First-principles data

| crystal | space group | theory | volume per atom [Å^3/atom] | lab value |
|---|---|---|---|---|
| ZnSe | Cm | r2SCAN | 23 | ZnSe (F-43m): volume 22.55 Å³/atom (diffraction) |